TM predicts that a (001)-oriented Y2InN surface [Cmcm] (d_slab = 4.8 Å) has a work function of 2.99 eV. DFT (PBEsol) gives La substituting for Sr in Sr2PdCuAs2 [P-6m2] (1 in 8) (remark: doubtful) a density of states within about 0.4 eV of the Fermi level of 0.215 states/eV per atom. HSE06 hybrid DFT gives a (110)-cut slab of Ca2Pd3 (approx. thickness 9 Å, Ba instead of the outermost Ca) a work function of 2.52 eV. PET-OMat-S (machine-learned potential) gives Ca2BiS [R-3m] a shear modulus (Hill average) of 22.87 GPa, a Young's modulus (Hill average) of 58.16 GPa, an elastic constant C11 of 65.66 GPa, an elastic constant C12 of 29.14 GPa, an elastic constant C13 of 25.57 GPa and an elastic constant C33 of 93.70 GPa. BLYP predicts that SrAuSn2 [Cmcm] (remark: doubtful) has a density of states within about 0.2 eV of the Fermi level of 0.321 states/eV per atom. DFT (PBEsol) predicts that the (010) surface of Nb8Fe [Fmmm] (9.7 Å film) has a work function of 4.03 eV. r2SCAN meta-GGA gives a neutral native selenium interstitial (Se_{i}) in K3BiAs6Se12 [P-3] (44-atom cell, μi = μi(pure element)) a formation energy of 0.72 eV. DFT (PBEsol) gives a (010)-oriented Pd6NiAl2 surface [Fmmm] (d_slab = 10.3 Å) a work function of 4.92 eV. HSE12s predicts that a (110)-oriented Cr2Al3 surface [P4_132] (d_slab = 9.1 Å) has a computed band gap of 0.00 eV. DFT (PBEsol) predicts that Ta2MoFe [Fm-3m] has a lowest optical phonon at the zone centre (negative if imaginary) of 160.7 cm⁻¹. PET-OMat-S (machine-learned potential) gives antimony substituting for tungsten (SbW) (next to 6 Se) in ordered W0.75Mo0.25Se0.75Te1.25 [P3m1] (sublattice concentration 1/9) (remark: doubtful: it includes the strain energy of another functional's geometry) a substitution energy of 2.71 eV. HSE06+D3(BJ) gives a sheet of NbMn2S6 [C2/m] (2 layers) (remark: doubtful: the cells may be in different spin or electronic states, so their differences needn't come from the stated change) a density of states within about 0.2 eV of the Fermi level of 0.214 states/eV per atom and a spin polarisation near the Fermi level of 47.56 %. r2SCAN+SOC predicts that Si3CSn2 [Cm] has a density of states within about 0.2 eV of the Fermi level of 0.048 states/eV per atom. r2SCAN meta-GGA gives a (010)-oriented Ca3Au9Sn2 surface [C2/m] (d_slab = 10.4 Å) (remark: doubtful) a density of states within about 0.2 eV of the Fermi level of 0.351 states/eV per atom. r2SCAN meta-GGA predicts that a (110)-oriented YSc2Ni3 surface [P4/mmm] (d_slab = 6.8 Å) has a work function of 3.43 eV. DFT (PBEsol) predicts that a neutral vacant chlorine site (VCl) in RbCaCl3 [R3c] (periodic cell with 30 atoms) has a net spin moment of the cell of 1 μB and a largest spin moment on one atom of 0.061 μB. HSE06 hybrid DFT gives a neutral La-on-In antisite in La3Rh2AgIn3 [P31m] (27-atom cell, from the pure elements) (remark: doubtful: it includes the strain energy of another functional's geometry) a formation energy of 0.81 eV. PBEsol+DMFT gives beryllium substituting for iron (BeFe) in awaruite (Ni3Fe) (sublattice concentration 1/8) a largest lasting moment of a d shell in the paramagnet of 2.547 μB and a largest instantaneous moment of a d shell of 2.765 μB. OFR2 predicts that a neutral N interstitial in Sc3Zr [C2/m] (32-atom cell, Sc-rich) (remark: doubtful: it includes the strain energy of another functional's geometry) has a formation energy of -3.95 eV. In the lab, undoped InSe (P-6m2) shows a band gap of 1.31 eV (4 K, near-band-edge photoluminescence peak). HSE06+D3(BJ) gives silver substituting for indium (AgIn) (site 1 of 2) in ε-InSe [P-6m2] (sublattice concentration 1/16) a computed widest gap near the Fermi level of 0.541 eV. AM05 predicts that BeSnPBi [Cc] has a density of states within about 0.4 eV of the Fermi level of 0.071 states/eV per atom. DFT (PBEsol) gives a (110)-oriented half-Heusler NaCdAs surface (d_slab = 9.2 Å) an electron affinity of 3.30 eV. DFT-LDA predicts that SbAt3 [R-3] has an electron effective mass of 0.26 electron masses. PET-OMat-S (machine-learned potential) predicts that Y3Au5 [P-62m] (remark: without LO-TO splitting) has a highest zone-center phonon of 155 cm⁻¹. HSE06 hybrid DFT gives Cu3AuIn8 [P422] a volume of 20.6 Å³ per atom. HSE06 hybrid DFT gives a (100)-oriented Hg2ZnTe3 surface [I-4m2] (d_slab = 6.7 Å) a computed band gap of 1.61 eV. r2SCAN meta-GGA gives MnGeSe4 [P2/m] a magnetic moment of 0.46 μB per atom. HSE06 hybrid DFT predicts that the (11-20) surface of CdAlAsSe [R3m] (8.2 Å film) has an electron affinity of 3.65 eV. HSE06 hybrid DFT predicts that a (110)-oriented IrGe surface [Pnma] (d_slab = 6.0 Å) (remark: doubtful: it includes the strain energy of another functional's geometry) has a surface energy of 1.85 J/m². rMS-RPBEl gives ordered SrS0.25Te0.625Se0.125 [Immm] (remark: doubtful: it includes the strain energy of another functional's geometry) a formation energy of -1.86 eV per atom. DFT (PBEsol) predicts that AcGaF6 [R-3m] has a computed widest gap near the Fermi level of 6.040 eV and a computed gap between filled and empty levels of 6.040 eV. HSE06 hybrid DFT gives a (001)-oriented MgS surface [P4_2/mnm] (d_slab = 10.2 Å) a computed band gap of 4.21 eV.